How well do first-principles methods describe half-Heusler HfPdSn?

Volume: calculated: LDA 20.09 Å³/atom; revPBE 21.84 Å³/atom; B3LYP 21.8 Å³/atom; PBE0 21.02 Å³/atom; vdW-DF3-opt2 20.96 Å³/atom; PBE 21.43 Å³/atom; PBEsol 20.63 Å³/atom; PET-OMat (a learned potential that was trained on PBE), at its own relaxed structure and not DFT's 21.44 Å³/atom; r2SCAN 21.07 Å³/atom; PET-MAD (a learned potential that was trained on r2SCAN), at its own relaxed structure and not DFT's 21.01 Å³/atom; HSEsol 20.5 Å³/atom; HSE06 20.89 Å³/atom; BLYP 22.46 Å³/atom; optB88-vdW 21.3 Å³/atom | lab: 20.83 Å³/atom (diffraction)
Lattice constant a: calculated: r2SCAN 6.318 Å; OFR2 6.286 Å; r2SCAN+rVV10 6.301 Å; r2SCAN+D4 6.311 Å; PBEsol 6.277 Å; vdW-DF-cx 6.285 Å; HSE06 6.305 Å; PBE 6.359 Å; MS2 6.281 Å; rev-vdW-DF2 6.32 Å; vdW-DF2 6.519 Å; rVV10 6.406 Å; LDA 6.229 Å; PBE0 6.318 Å | lab: 6.299 Å (diffraction)